Simulation summary

Calculations on B2 PdCu with WC yield a V/N of 13 Å³/atom. In the lab, it shows a volume of 13.34 Å³/atom (diffraction).